Relaxed structures from a DFT study of Mn on W's site in WO3 (P21/c)

They can include metastable forms and reference structures, such as a clean host or a free molecule. Learned potentials proposed many of the starting structures, and made any amorphous part.

A periodic cell (1 Mn, 48 O and 15 W atoms, charge -4, net moment 5 μB), relaxed in HSE06:
64
Lattice="0 -10.3897 0 10.5708 0 0.0118 5.0934 -5.1948 7.7434" pbc="T T T"
O 3.991 -6.796 0.023
O 9.25 -6.809 0.019
O 3.913 -1.547 0.03
O 9.37 -1.541 0.035
O 6.573 -3.671 0.076
O 2.459 -10.543 1.712
O 7.749 -10.508 1.693
O 5.082 -10.213 1.705
W 6.554 -9.15 1.664
O 2.458 -5.326 1.673
O 10.367 -5.016 1.7
W 1.271 -3.951 1.661
O 10.361 -10.229 1.76
Mn 1.256 -9.065 1.794
O 7.777 -5.316 1.79
O 5.066 -5.058 1.817
W 6.533 -3.865 1.862
O 2.738 -7.922 2.052
O 10.654 -7.603 2.083
O 8.054 -2.659 2.103
O 5.357 -2.385 2.105
W 3.789 -11.65 2.177
W 9.315 -11.646 2.189
O 7.994 -7.937 2.163
O 5.416 -7.641 2.181
W 3.917 -6.579 2.177
W 9.202 -6.548 2.188
O 2.735 -2.772 2.182
O 10.725 -2.449 2.2
O 6.514 -9.42 3.83
O 11.797 -4.24 3.837
O 6.543 -4.061 3.809
O 9.197 -11.351 3.915
O 3.831 -11.325 3.899
O 3.766 -6.282 3.899
O 9.231 -6.248 3.911
O 11.81 -9.352 3.982
O 4.935 -13.114 5.502
O 7.658 -12.78 5.547
W 6.48 -9.097 5.545
W 11.764 -3.902 5.55
O 10.271 -13.163 5.587
O 12.906 -12.827 5.575
O 4.975 -7.981 5.583
O 7.633 -7.643 5.571
W 11.732 -9.143 5.689
O 10.251 -7.961 5.692
W 6.436 -3.902 5.727
O 12.904 -7.632 5.755
O 5.281 -5.388 5.844
O 7.962 -5.059 5.888
W 9.075 -11.727 6.038
W 14.414 -11.703 6.046
O 5.319 -10.553 6.018
O 10.589 -10.582 6.05
O 7.94 -10.22 6.035
W 9.121 -6.494 6.048
W 14.374 -6.527 6.047
O 10.604 -5.354 6.034
O 13.223 -5.031 6.033
O 13.233 -10.242 6.073
O 6.411 -14.019 7.475
O 11.685 -13.975 7.7
O 6.405 -8.77 7.698

A periodic cell (1 Mn, 48 O and 15 W atoms, charge -5, net moment 4 μB), relaxed in HSE06:
64
Lattice="0 -10.3897 0 10.5708 0 0.0118 5.0934 -5.1948 7.7434" pbc="T T T"
O 4.129 -6.67 0.045
O 4.022 -1.666 0.044
O 9.313 -1.603 0.046
O 9.162 -6.705 0.052
O 2.463 -10.718 1.663
O 7.685 -10.568 1.713
O 5.042 -10.177 1.721
O 10.242 -10.199 1.73
W 6.544 -9.174 1.688
Mn 1.251 -9.066 1.698
O 2.4 -5.386 1.689
O 10.29 -4.913 1.725
W 1.261 -3.975 1.682
W 6.537 -3.842 1.733
O 7.68 -5.322 1.798
O 5.041 -4.964 1.844
O 2.856 -7.95 1.982
O 10.675 -7.409 2.117
O 8.089 -2.74 2.077
O 5.472 -2.353 2.136
W 3.803 -11.719 2.18
W 9.319 -11.672 2.174
O 8.042 -7.982 2.179
O 5.486 -7.58 2.195
W 3.954 -6.573 2.174
W 9.159 -6.53 2.22
O 2.82 -2.879 2.21
O 10.795 -2.382 2.204
O 11.819 -9.289 3.713
O 6.497 -9.422 3.832
O 11.776 -4.242 3.84
O 3.849 -11.384 3.905
O 9.132 -11.417 3.904
O 3.795 -6.265 3.897
O 9.12 -6.176 3.94
O 6.54 -4.055 3.959
W 11.75 -9.102 5.451
O 10.312 -13.121 5.612
O 12.944 -12.874 5.588
W 6.471 -9.126 5.557
O 5.012 -7.938 5.591
O 10.303 -7.915 5.55
O 7.667 -7.683 5.59
O 12.935 -7.664 5.635
W 11.756 -3.937 5.564
O 4.982 -13.072 5.656
O 7.706 -12.83 5.714
W 6.46 -3.897 5.75
O 10.578 -10.5 5.875
O 13.161 -10.247 5.933
O 5.237 -5.35 5.941
W 9.124 -11.705 6.046
O 5.263 -10.504 6.034
O 7.909 -10.255 6.029
O 10.562 -5.329 6.039
O 13.178 -5.082 6.044
W 14.374 -11.701 6.062
W 9.105 -6.523 6.069
W 14.395 -6.531 6.058
O 7.914 -5.113 6.054
O 6.371 -14.07 7.656
O 11.697 -13.986 7.724
O 11.643 -8.851 7.734
O 6.423 -8.781 7.72

A periodic cell (48 O and 16 W atoms), relaxed in HSE06:
64
Lattice="0 -10.3897 0 10.5708 0 0.0118 5.0934 -5.1948 7.7434" pbc="T T T"
O 3.922 -6.785 0.051
O 9.194 -6.754 0.061
O 3.914 -1.565 0.051
O 9.213 -1.588 0.056
O 5.111 -10.245 1.685
O 10.398 -10.246 1.674
W 1.251 -9.159 1.661
W 6.536 -9.154 1.669
O 5.101 -5.051 1.667
O 10.387 -5.044 1.695
W 1.247 -3.959 1.662
W 6.529 -3.963 1.665
O 2.519 -10.472 1.791
O 7.805 -10.469 1.764
O 2.508 -5.277 1.757
O 7.793 -5.277 1.804
O 5.409 -7.623 2.132
O 10.699 -7.622 2.101
O 5.423 -2.427 2.096
O 10.702 -2.422 2.133
W 3.917 -11.763 2.218
W 9.197 -11.762 2.226
O 2.716 -7.899 2.216
O 8.004 -7.901 2.211
W 3.911 -6.566 2.22
W 9.203 -6.566 2.225
O 2.723 -2.711 2.202
O 8.01 -2.708 2.218
O 6.456 -9.383 3.84
O 11.716 -9.366 3.839
O 6.425 -4.173 3.837
O 11.737 -4.183 3.845
O 3.965 -11.42 3.922
O 9.224 -11.386 3.925
O 3.939 -6.183 3.918
O 9.25 -6.223 3.932
O 7.643 -12.85 5.54
W 6.461 -9.003 5.54
W 11.769 -9.021 5.544
O 12.925 -7.655 5.55
W 6.486 -3.826 5.541
W 11.749 -3.809 5.544
O 10.235 -13.169 5.637
O 12.93 -12.854 5.56
O 4.945 -7.973 5.62
O 7.639 -7.656 5.557
O 4.955 -13.175 5.675
O 10.237 -7.983 5.672
O 7.891 -10.277 6
O 13.18 -10.285 5.96
O 7.895 -5.088 5.959
O 13.176 -5.083 6.005
W 9.132 -11.609 6.096
W 14.437 -11.63 6.1
O 10.582 -10.552 6.085
O 5.296 -10.546 6.082
W 9.154 -6.435 6.09
W 14.42 -6.413 6.101
O 5.297 -5.356 6.082
O 10.584 -5.353 6.087
O 6.484 -14.009 7.703
O 11.732 -13.989 7.712
O 6.441 -8.796 7.703
O 11.765 -8.82 7.706

A periodic cell (1 Mn, 48 O and 15 W atoms, charge +1, net moment 2 μB), relaxed in DD-RSH-CAM with forces of up to 0.35 eV/Å left:
64
Lattice="0 -10.3897 0 10.5708 0 0.0118 5.0934 -5.1948 7.7434" pbc="T T T"
O 9.356 -6.688 0.122
O 3.913 -1.382 0.074
O 0.962 -9.051 0.246
O 10.691 -9.791 0.618
O 5.141 -5.144 1.457
W 6.496 -4.009 1.613
W 6.548 -9.045 1.678
W 1.236 -3.83 1.668
O 5.329 -10.351 1.821
O 8.116 -10.364 1.788
O 2.541 -5.184 1.839
O 7.812 -5.225 1.807
O 10.444 -5.004 1.832
O 5.411 -7.667 1.942
O 10.681 -2.253 1.904
O 2.781 -7.814 1.971
O 5.353 -2.55 1.969
O 2.654 -10.381 2.105
O 8.032 -7.835 2.113
W 3.867 -6.454 2.109
O 2.685 -2.634 2.111
W 9.043 -11.841 2.229
W 3.908 -11.688 2.264
W 9.295 -6.566 2.28
O 7.903 -2.731 2.315
O 10.709 -7.659 2.383
Mn 12.097 -8.971 2.512
O 6.282 -4.236 3.703
O 6.526 -9.25 3.815
O 3.992 -6.287 3.819
O 11.726 -3.965 3.828
O 9.284 -11.492 3.905
O 4.05 -11.619 3.982
O 9.113 -6.213 3.964
O 11.434 -9.662 4.058
O 7.699 -13.011 5.447
O 12.974 -7.837 5.408
W 6.451 -3.872 5.363
W 6.509 -9.042 5.525
W 11.803 -3.83 5.547
O 5.009 -7.951 5.647
O 10.352 -13.083 5.727
O 13.07 -12.984 5.698
W 11.688 -9.027 5.697
O 7.713 -7.73 5.674
O 5.092 -13.169 5.808
O 10.309 -7.863 5.762
O 13.025 -5.275 5.807
O 7.805 -10.395 5.857
O 5.248 -10.492 5.993
O 13.128 -10.407 6.009
W 14.402 -6.499 6.012
O 5.15 -5.317 5.962
O 10.426 -5.226 5.988
O 7.687 -5.14 6.023
W 9.137 -11.659 6.053
W 9.081 -6.37 6.116
W 14.44 -11.612 6.151
O 10.45 -10.485 6.244
O 11.791 -14.155 7.705
O 8.884 -11.977 7.717
O 6.44 -8.899 7.701
O 11.879 -8.803 7.667
O 14.219 -6.752 7.715

A periodic cell (1 Mn, 48 O and 15 W atoms, charge -4, net moment 5 μB), relaxed in DD-RSH-CAM with forces of up to 0.15 eV/Å left:
64
Lattice="0 -10.3897 0 10.5708 0 0.0118 5.0934 -5.1948 7.7434" pbc="T T T"
O 4.12 -6.603 0.02
O 9.168 -6.614 0.035
O 4.023 -1.578 0.028
O 9.292 -1.534 0.024
O 2.536 -10.649 1.726
W 6.556 -9.172 1.681
Mn 1.259 -9.075 1.699
O 2.445 -5.343 1.742
W 1.276 -3.978 1.677
W 6.541 -3.859 1.71
O 7.732 -10.514 1.771
O 10.285 -10.261 1.788
O 5.104 -10.235 1.783
O 10.343 -4.972 1.782
O 2.814 -7.891 1.932
O 7.73 -5.267 1.852
O 5.09 -5.017 1.879
O 8.021 -2.692 2.021
O 7.98 -7.916 2.109
O 5.435 -7.633 2.138
O 10.604 -7.484 2.067
O 2.761 -2.823 2.148
O 5.415 -2.419 2.08
O 10.728 -2.441 2.147
W 3.825 -11.715 2.194
W 9.309 -11.686 2.183
W 3.952 -6.576 2.18
W 9.165 -6.527 2.222
O 11.813 -9.226 3.742
O 6.506 -9.331 3.848
O 3.874 -11.469 3.919
O 9.133 -11.5 3.908
O 3.805 -6.34 3.899
O 9.139 -6.263 3.943
O 11.786 -4.157 3.857
O 6.524 -4 3.993
W 11.741 -9.109 5.465
O 10.331 -13.102 5.649
W 6.475 -9.084 5.559
O 5.03 -7.919 5.638
O 10.324 -7.905 5.613
W 11.76 -3.894 5.566
O 4.994 -13.058 5.722
O 12.957 -12.883 5.653
O 7.681 -7.696 5.655
O 12.947 -7.691 5.686
O 7.719 -12.854 5.773
O 10.556 -10.491 5.824
W 6.447 -3.909 5.763
O 13.157 -10.264 5.874
O 5.21 -5.342 5.899
W 9.098 -11.696 6.039
O 5.253 -10.484 5.979
O 7.896 -10.271 5.971
O 10.55 -5.308 5.986
O 7.913 -5.127 5.99
O 13.164 -5.095 5.988
W 14.398 -11.677 6.061
W 9.127 -6.494 6.064
W 14.372 -6.517 6.051
O 6.377 -14.15 7.641
O 11.68 -14.069 7.714
O 6.409 -8.864 7.713
O 11.639 -8.937 7.723

A periodic cell (1 Mn, 48 O and 15 W atoms, charge -5, net moment 2 μB), relaxed in DD-RSH-CAM with forces of up to 0.21 eV/Å left:
64
Lattice="0 -10.3897 0 10.5708 0 0.0118 5.0934 -5.1948 7.7434" pbc="T T T"
O 4.106 -6.61 0.039
O 9.127 -6.61 0.037
O 6.587 -3.805 0.045
O 3.927 -1.501 0.037
O 9.305 -1.502 0.048
O 5.169 -10.287 1.749
Mn 1.279 -9.08 1.72
W 6.564 -9.105 1.675
O 2.519 -5.251 1.748
O 10.435 -5.093 1.749
W 1.277 -3.911 1.672
O 2.569 -10.477 1.818
O 7.794 -10.458 1.755
O 10.413 -10.337 1.835
W 6.558 -3.878 1.781
O 2.713 -7.833 1.94
O 10.554 -7.689 1.948
O 7.801 -5.261 1.937
O 5.144 -5.095 1.924
O 5.314 -2.482 2.039
O 7.93 -7.875 2.108
O 5.354 -7.703 2.118
O 2.658 -2.695 2.114
O 7.957 -2.648 2.057
O 10.617 -2.543 2.127
W 3.843 -11.64 2.169
W 9.273 -11.634 2.176
W 3.895 -6.555 2.178
W 9.243 -6.541 2.178
O 6.495 -9.35 3.827
O 11.784 -9.167 3.778
O 11.778 -4.167 3.832
O 3.917 -11.478 3.898
O 9.136 -11.475 3.901
O 3.778 -6.363 3.9
O 9.282 -6.356 3.903
O 6.493 -3.959 3.967
W 6.468 -9.116 5.543
W 11.746 -9.098 5.501
W 11.753 -3.924 5.547
O 10.342 -13.087 5.647
O 12.972 -12.899 5.623
O 5.044 -7.903 5.642
O 7.697 -7.711 5.624
O 10.336 -7.899 5.723
O 12.964 -7.703 5.737
O 5.01 -13.045 5.757
O 7.733 -12.86 5.764
O 10.543 -10.48 5.849
O 13.145 -10.286 5.847
W 6.456 -3.896 5.763
O 5.199 -5.322 5.881
O 7.907 -5.139 5.874
O 5.233 -10.474 5.978
O 7.879 -10.285 5.971
O 10.531 -5.293 5.986
O 13.15 -5.107 5.978
W 9.117 -11.701 6.053
W 14.375 -11.693 6.056
W 9.102 -6.509 6.056
W 14.391 -6.519 6.062
O 6.426 -14.21 7.633
O 11.69 -14.042 7.708
O 6.405 -8.845 7.706

A periodic cell (1 Mn, 48 O and 15 W atoms, charge -5, net moment 4 μB), relaxed in DD-RSH-CAM with forces of up to 0.19 eV/Å left:
64
Lattice="0 -10.3897 0 10.5708 0 0.0118 5.0934 -5.1948 7.7434" pbc="T T T"
O 4.134 -6.593 0.04
O 9.132 -6.611 0.043
O 3.996 -1.573 0.036
O 9.295 -1.543 0.043
W 6.546 -9.176 1.689
Mn 1.262 -9.066 1.707
O 2.435 -5.348 1.749
W 1.267 -3.98 1.683
W 6.546 -3.848 1.725
O 2.499 -10.65 1.753
O 7.696 -10.546 1.774
O 5.07 -10.204 1.762
O 10.244 -10.243 1.79
O 10.331 -4.961 1.766
O 7.708 -5.295 1.873
O 5.08 -4.985 1.88
O 2.855 -7.895 1.955
O 10.627 -7.474 2.023
O 8.042 -2.723 2.037
O 8.012 -7.953 2.116
O 5.47 -7.603 2.142
O 2.776 -2.828 2.143
O 5.433 -2.39 2.062
O 10.747 -2.424 2.147
W 3.817 -11.713 2.175
W 9.308 -11.685 2.179
W 3.97 -6.564 2.18
W 9.164 -6.539 2.199
O 11.794 -9.207 3.716
O 6.488 -9.352 3.837
O 11.772 -4.171 3.844
O 3.886 -11.475 3.898
O 9.129 -11.5 3.903
O 3.822 -6.318 3.897
O 9.161 -6.277 3.919
O 6.507 -3.984 3.992
W 11.747 -9.094 5.446
O 12.992 -12.925 5.635
W 6.469 -9.124 5.556
O 5.067 -7.882 5.644
O 10.357 -7.866 5.626
O 7.717 -7.737 5.634
W 11.755 -3.932 5.563
O 10.37 -13.066 5.66
O 5.027 -13.021 5.746
O 12.99 -7.721 5.671
O 7.761 -12.884 5.778
O 10.522 -10.444 5.822
O 13.112 -10.301 5.845
W 6.458 -3.894 5.767
O 5.181 -5.298 5.923
O 5.208 -10.451 5.983
O 7.858 -10.309 5.976
O 10.508 -5.276 5.987
O 7.872 -5.163 5.969
O 13.128 -5.134 5.991
W 9.126 -11.702 6.051
W 14.372 -11.695 6.061
W 9.102 -6.515 6.062
W 14.398 -6.524 6.063
O 6.4 -14.148 7.662
O 11.693 -14.063 7.727
O 6.419 -8.855 7.723
O 11.663 -8.936 7.738

A periodic cell (1 Mn, 48 O and 15 W atoms, charge +1, atomic moments summing to 2 μB), relaxed in r2SCAN with forces of up to 0.43 eV/Å left:
64
Lattice="0 -10.3897 0 10.5708 0 0.0118 5.0934 -5.1948 7.7434" pbc="T T T"
O 3.847 -6.867 0.048
O 3.911 -1.595 0.046
O 9.274 -6.808 0.091
O 9.209 -1.619 0.065
O 1.125 -8.966 0.224
O 10.719 -9.666 0.773
O 4.99 -5.027 1.537
W 6.467 -4.019 1.617
O 7.964 -10.449 1.72
O 5.169 -10.239 1.674
W 6.512 -9.029 1.682
O 7.713 -5.334 1.699
O 10.331 -4.942 1.699
W 1.205 -3.834 1.67
O 2.479 -10.522 1.807
O 2.398 -5.37 1.773
O 10.761 -2.233 2.027
Mn 1.448 -9.073 2.104
O 5.456 -7.565 2.077
O 5.436 -2.429 2.109
W 9.036 -11.846 2.223
W 3.901 -11.722 2.218
O 8.074 -7.923 2.242
W 9.29 -6.575 2.241
W 3.818 -6.492 2.2
O 2.771 -2.78 2.217
O 10.787 -7.592 2.277
O 8.004 -2.851 2.347
O 2.85 -8.006 2.375
O 6.381 -4.294 3.749
O 6.489 -9.416 3.81
O 11.722 -4.165 3.831
O 3.96 -11.392 3.94
O 9.236 -11.401 3.914
O 11.704 -9.51 3.867
O 3.965 -6.131 3.907
O 9.185 -6.116 3.942
W 6.426 -3.865 5.433
O 7.56 -12.856 5.516
O 12.902 -12.813 5.548
W 6.525 -9.058 5.526
O 7.594 -7.603 5.519
O 12.881 -7.638 5.493
W 11.716 -9.002 5.603
O 4.911 -8.044 5.614
O 10.188 -8.006 5.599
W 11.806 -3.852 5.554
O 4.912 -13.261 5.656
O 10.2 -13.23 5.652
O 7.934 -10.261 5.977
O 13.225 -5.078 5.982
W 9.162 -11.696 6.086
W 14.423 -11.607 6.119
O 5.35 -10.604 6.08
O 10.597 -10.6 6.144
O 13.22 -10.244 6.063
W 14.46 -6.496 6.078
W 9.108 -6.389 6.087
O 5.348 -5.428 6.067
O 10.609 -5.39 6.101
O 7.888 -5.003 6.08
O 11.777 -13.967 7.702
O 6.469 -8.784 7.691
O 11.741 -8.735 7.66

A periodic cell (1 Mn, 48 O and 15 W atoms, charge -1, atomic moments summing to 2 μB), relaxed in r2SCAN with forces of up to 0.31 eV/Å left:
64
Lattice="0 -10.3897 0 10.5708 0 0.0118 5.0934 -5.1948 7.7434" pbc="T T T"
O 4.016 -6.813 0.039
O 9.211 -6.799 0.048
O 3.934 -1.636 0.023
O 9.285 -1.627 0.028
O 1.288 -8.771 0.092
W 6.538 -9.155 1.646
O 2.464 -5.357 1.643
W 1.265 -3.961 1.644
W 6.515 -3.906 1.649
O 7.765 -10.497 1.66
O 5.064 -10.211 1.662
O 10.378 -10.227 1.729
O 7.759 -5.28 1.734
O 5.071 -5.019 1.71
O 10.366 -5.037 1.669
O 2.441 -10.56 1.75
Mn 1.241 -9.149 1.856
O 8.047 -2.693 2.14
O 5.428 -2.385 2.107
W 3.824 -11.699 2.19
W 9.27 -11.701 2.201
O 2.731 -7.973 2.165
O 7.997 -7.921 2.213
O 10.679 -7.651 2.182
O 5.424 -7.612 2.191
W 3.889 -6.6 2.194
W 9.219 -6.573 2.213
O 2.771 -2.809 2.208
O 10.743 -2.44 2.212
O 6.503 -9.451 3.829
O 11.792 -9.398 3.801
O 11.795 -4.271 3.843
O 6.51 -4.162 3.85
O 3.914 -11.384 3.928
O 9.157 -11.367 3.935
O 3.856 -6.173 3.914
O 9.196 -6.151 3.934
O 10.181 -13.226 5.54
O 12.877 -12.8 5.531
W 6.454 -9.005 5.525
W 11.76 -9.02 5.534
O 4.905 -8.023 5.537
O 7.592 -7.602 5.519
W 11.736 -3.81 5.536
O 10.191 -8.029 5.558
O 12.872 -7.595 5.553
W 6.476 -3.846 5.566
O 4.907 -13.24 5.656
O 7.573 -12.796 5.652
O 10.651 -10.613 6.022
O 13.241 -10.218 6.01
O 7.959 -5.022 6.047
W 9.136 -11.607 6.068
W 14.435 -11.628 6.077
O 5.355 -10.601 6.075
O 7.961 -10.209 6.061
W 9.156 -6.438 6.06
W 14.413 -6.415 6.066
O 5.367 -5.411 6.056
O 10.648 -5.412 6.091
O 13.244 -5.017 6.073
O 11.676 -8.788 7.644
O 11.678 -13.932 7.676
O 6.405 -8.739 7.677
